## MoSe$_4$W [Pmm2], start: r²SCAN
G₀W₀@r2SCAN results
lowest direct E$_g$^QP (G0W0 from r2SCAN): 1.86 eV
r2SCAN-based G0W0 direct–fundamental gap difference: 0.28 eV
observed: MoSe4W (alloy, P63/mmc): smallest direct gap 1.6 eV (80 K, reflectance)

## Cs2TiN2 [Ibam]
G₀W₀@r2SCAN results
lowest direct E$_g$^QP (G0W0 from r2SCAN): 2.49 eV
r2SCAN-based G0W0 direct–fundamental gap difference: 0.02 eV

## KAgSc2O4 [P-3m1], start: r²SCAN
G₀W₀@r2SCAN results
lowest direct E$_g$^QP (G0W0 from r2SCAN): 4.73 eV
r2SCAN-based G0W0 direct–fundamental gap difference: 0.23 eV

## B$_3$N$_3$O$_4$Si$_2$ [Cm], start: r²SCAN
G₀W₀@r2SCAN results
lowest direct E$_g$^QP (G0W0 from r2SCAN): 6.70 eV
r2SCAN-based G0W0 direct–fundamental gap difference: 0.04 eV

## CaO$_4$Rh$_2$ [P2/m]
G₀W₀@r2SCAN results
lowest direct E$_g$^QP (G0W0 from r2SCAN): 2.76 eV
r2SCAN-based G0W0 direct–fundamental gap difference: 0.13 eV

## SrHfO3 [Pnma]
G₀W₀@r2SCAN results
lowest direct E$_g$^QP (G0W0 from r2SCAN): 6.56 eV
r2SCAN-based G0W0 direct–fundamental gap difference: 0.04 eV
observed: SrHfO3 (Pnma): band gap 6.1 eV (film, spectroscopic ellipsometry)

## Li$_2$S$_3$Ti [Imm2]
G₀W₀@r2SCAN results
lowest direct E$_g$^QP (G0W0 from r2SCAN): 2.11 eV
r2SCAN-based G0W0 direct–fundamental gap difference: 0.07 eV

## O$_2$RbSb [C2/c]
G₀W₀@r2SCAN results
lowest direct E$_g$^QP (G0W0 from r2SCAN): 4.14 eV
r2SCAN-based G0W0 direct–fundamental gap difference: 0.00 eV

## BLiO$_4$Zn$_2$ [Pmc2$_1$]
G₀W₀@r2SCAN results
lowest direct E$_g$^QP (G0W0 from r2SCAN): 5.87 eV
r2SCAN-based G0W0 direct–fundamental gap difference: 0.18 eV

## Cl$_5$Cs$_2$NbS [I4mm]
G₀W₀@r2SCAN results
lowest direct E$_g$^QP (G0W0 from r2SCAN): 4.11 eV
r2SCAN-based G0W0 direct–fundamental gap difference: 0.06 eV

## AlKTe$_2$ [I4/mcm]
G₀W₀@r2SCAN results
lowest direct E$_g$^QP (G0W0 from r2SCAN): 3.20 eV
r2SCAN-based G0W0 direct–fundamental gap difference: 0.06 eV

## CsNaO$_3$Zr [I4mm]
G₀W₀@r2SCAN results
lowest direct E$_g$^QP (G0W0 from r2SCAN): 6.46 eV
r2SCAN-based G0W0 direct–fundamental gap difference: 0.61 eV

## LiCoTiO4 [Imma], start: r²SCAN
G₀W₀@r2SCAN results
lowest direct E$_g$^QP (G0W0 from r2SCAN): 2.59 eV
r2SCAN-based G0W0 direct–fundamental gap difference: 0.19 eV

## ScCl3 [P63/mcm], start: r²SCAN
G₀W₀@r2SCAN results
lowest direct E$_g$^QP (G0W0 from r2SCAN): 5.90 eV
r2SCAN-based G0W0 direct–fundamental gap difference: 0.00 eV

## CaBe2Sb2 [P-3m1]
G₀W₀@r2SCAN results
lowest direct E$_g$^QP (G0W0 from r2SCAN): 2.02 eV
r2SCAN-based G0W0 direct–fundamental gap difference: 0.92 eV

## AsCdLaO [P4/nmm], start: r²SCAN
G₀W₀@r2SCAN results
lowest direct E$_g$^QP (G0W0 from r2SCAN): 2.01 eV
r2SCAN-based G0W0 direct–fundamental gap difference: 0.00 eV

## LiSrAs [Pnma]
G₀W₀@r2SCAN results
lowest direct E$_g$^QP (G0W0 from r2SCAN): 2.15 eV
r2SCAN-based G0W0 direct–fundamental gap difference: 0.00 eV

## herzenbergite (SSn)
G₀W₀@r2SCAN results
lowest direct E$_g$^QP (G0W0 from r2SCAN): 1.48 eV
r2SCAN-based G0W0 direct–fundamental gap difference: 0.21 eV
observed: smallest direct gap 1.28 eV (orthorhombic puckered-layer (Pmcn), 300 K, polarized reflection/transmission)

## BrCl [P3$_1$21], start: r²SCAN
G₀W₀@r2SCAN results
lowest direct E$_g$^QP (G0W0 from r2SCAN): 3.19 eV
r2SCAN-based G0W0 direct–fundamental gap difference: 0.04 eV

## Cl$_2$HfO$_5$ [I2$_1$2$_1$2$_1$]
G₀W₀@r2SCAN results
lowest direct E$_g$^QP (G0W0 from r2SCAN): 5.49 eV
r2SCAN-based G0W0 direct–fundamental gap difference: 0.15 eV

## H$_2$O$_4$RbTa [Ama2]
G₀W₀@r2SCAN results
lowest direct E$_g$^QP (G0W0 from r2SCAN): 5.76 eV
r2SCAN-based G0W0 direct–fundamental gap difference: 0.61 eV

## AgGaSeTe [Cc], start: r²SCAN
G₀W₀@r2SCAN results
lowest direct E$_g$^QP (G0W0 from r2SCAN): 1.35 eV
r2SCAN-based G0W0 direct–fundamental gap difference: 0.00 eV

## NaRbSe [P4/nmm], start: r²SCAN
G₀W₀@r2SCAN results
lowest direct E$_g$^QP (G0W0 from r2SCAN): 4.09 eV
r2SCAN-based G0W0 direct–fundamental gap difference: 0.06 eV

## CsZn2(BO3)F2 [R32], start: r²SCAN
G₀W₀@r2SCAN results
lowest direct E$_g$^QP (G0W0 from r2SCAN): 7.55 eV
r2SCAN-based G0W0 direct–fundamental gap difference: 0.55 eV